Calculated properties

Q: What does PBE+D3+SOC give for trigonal Te ((0001) in-plane biaxial strain of +2%)?
A: The calculated band gap is 0.00 eV.
Measurements on unstrained Te (P3121) find a band gap of 0.33 eV (298 K).

Q: What does MACE-MPA-0 (machine-learned potential) give for Bi4CdTe7 [P-3m1] (remark: doubtful: it includes the strain energy of another functional's geometry)?
A: The E_f is -0.29 eV per atom.

Q: What does B3LYP+D3(BJ) give for sphalerite-type CdTe (+2.4% [001] uniaxial strain) (remark: doubtful: it includes the strain energy of another functional's geometry)?
A: The E(ε) − E(0) is 1.051 meV/atom.

Q: What does PBEsol give for CHf2N [R-3m] (-3% equibiaxial strain in (0001), other strain components zero) (remark: doubtful)?
A: The E(ε) − E(0) is 47.58 meV/atom.

Task: estimate the PBE result for KO2Sc [R-3m].
Answer: D_calc 3.450 g cm⁻³, ⟨d_NN⟩ 2.305 angstrom, cell length a 3.240 angstrom, lattice parameter c 18.43 angstrom and Sc-site bond length averaged over the 6 nearest neighbours 2.166 angstrom
In experiments on KO2Sc (R-3m), the density is 3.46 g/cm³ (α-NaFeO2 type, powder) and a = 3.22, c = 18.3 Å (α-NaFeO2 type, powder).

Q: What does MACE-MPA-0+D3(BJ) (machine-learned potential) give for Cu2MgSnTe4 [I-4] (-1.5% [001] uniaxial strain)?
A: The E(ε) − E(0) is 0.434 meV/atom and the σ (uniaxial, tension positive) is -0.311 GPa.

Task: estimate the PBE result for O5RuW [Pmma] (remark: doubtful).
Answer: electronic density of states near the Fermi level (within about 0.4 eV) 0.219 states/eV per atom

Task: estimate the Stillinger-Weber (force field) result for a sheet of ordered MoSe0.5Te1.5 (uniaxially strained by +1% along a shortest lattice vector, transverse dimensions unchanged).
Answer: E(ε) − E(0) 0.974 meV/atom and σ_2D (uniaxial, tensile positive) 0.872 N/m

Q: What does RPBE give for CdSSeZn [Pmc21] (-1.2% [010] uniaxial strain)?
A: The calculated band gap is 1.26 eV.
In experiments on Cd0.5Zn0.5S0.5Se0.5 (wurtzite, P63mc), the band gap is 2.45 eV (film, 300 K, optical transmission).

Q: What does PBE give for Al2CoCu [P4/mmm] (+3% [001] uniaxial strain)?
A: The magnetic moment is 0.11 μB/atom.

Task: estimate the HSE06 result for TiVS3Se [P3m1] (on the lattice of TiMoS3Se).
Answer: largest local magnetic moment (spin contribution) 1.170 μ_B

Task: estimate the PET-OMAD-S (machine-learned potential) result for ordered Ni3Ge0.5Si0.5 [P4/mmm] ((001) in-plane biaxial strain of +2%).
Answer: E(ε) − E(0) 7.399 meV/atom and average in-plane stress (σ_xx + σ_yy)/2 (tensile > 0) 5.245 GPa

Task: estimate the PBE+SOC result for MoTa [Cmmm] ((100) in-plane biaxial strain of +1.5%).
Answer: electronic density of states near the Fermi level (within about 0.2 eV) 0.743 states/eV per atom and mean carrier speed at the Fermi energy 6.288 10⁵ m/s

Task: estimate the r2SCAN result for AlAuMn2 [Pmmm] ((001) in-plane biaxial strain of +1.5%).
Answer: electronic density of states near the Fermi level (within about 0.2 eV) 0.619 states/eV per atom, mean carrier speed at the Fermi energy 3.961 10⁵ m/s, degree of spin polarisation around E_F -47.21 % and largest local magnetic moment (spin contribution) 3.596 μ_B

Task: estimate the SCAN result for B2 AlRh [Pm-3m].
Answer: calculated band gap 0.00 eV

Q: What does PBE give for Mg5S3SeTe [R3m]?
A: The hole effective mass (harmonic mean over directions) is 0.471 mₑ.

Task: estimate the WC result for C2K2Pd [P-3m1] (-2.25% equibiaxial strain in (10-10), other strain components zero) (remark: doubtful).
Answer: hole effective mass (harmonic mean over directions) 0.655 mₑ

Q: What does PET-OMat-S (machine-learned potential) give for alpha-quartz O2Si ((0001) in-plane biaxial strain of +0.5%)?
A: The E(ε) − E(0) is 0.176 meV/atom and the average in-plane stress (σ_xx + σ_yy)/2 (tensile > 0) is 0.437 GPa.

Q: What does SevenNet-0 (machine-learned potential) give for Ba2O6ReTl [Fm-3m]?
A: The lowest zone-center optical phonon frequency (negative if imaginary) is -154.2 cm^-1.

Task: estimate the PBE+U result for F7KNa2Ni2 [I4/mmm].
Answer: E_f -2.67 eV per atom

Task: estimate the PBE result for Ge3N8PbSi2 [Pm] (under uniaxial strain of -3.6% in the [010] direction, other dimensions fixed) (remark: doubtful).
Answer: hole effective mass (harmonic mean over directions) 1.553 mₑ and E(ε) − E(0) 20.03 meV/atom

Task: estimate the WC result for Al2NbNi9 [P4/mmm] (-0.75% [100] uniaxial strain).
Answer: calculated band gap 0.00 eV

Q: What does PET-MAD-S 1.6+D3(BJ) (machine-learned potential) give for F12PtRb4Ti [P-3m1]?
A: The average volume per atom is 15.7 A^3/atom.

Task: estimate the PBE result for O5V2 [I4/mmm].
Answer: electronic density of states near the Fermi level (within about 0.2 eV) 0.301 states/eV per atom

Task: estimate the PBE result for S2SeZn3 [I-4m2].
Answer: calculated band gap 1.59 eV

Task: estimate the PBE+U result for FeK4O3 [C2/m].
Answer: E_f -1.43 eV per atom

Q: What does BLYP give for HfNbO4 [P-4m2]?
A: The electronic density of states near the Fermi level (within about 0.2 eV) is 0.691 states/eV per atom.

Task: estimate the PBEsol result for a sheet of MoS2 (biaxially strained in plane by +1.2%).
Answer: calculated band gap 1.60 eV

Task: estimate the PBEsol result for Hf2Ti2N3 [R3m] (remark: doubtful).
Answer: magnetic moment 0.06 μB/atom

Task: estimate the PBEsol result for a sheet of BiSbTe3.
Answer: calculated band gap 0.74 eV

Q: What does SCAN give for GeNi2 [P63/mmc] (remark: doubtful: it includes the strain energy of another functional's geometry)?
A: The E_f is -0.29 eV per atom.
Measurements on GeNi2 (Pnma) find a formation enthalpy of -110.1 kJ/mol, or -0.3804 eV/atom.

Task: estimate the PET-MAD-S 1.6 (machine-learned potential) result for MoSi6W2 [C2/m].
Answer: G_H 175.3 GPa and E_VRH 406.2 GPa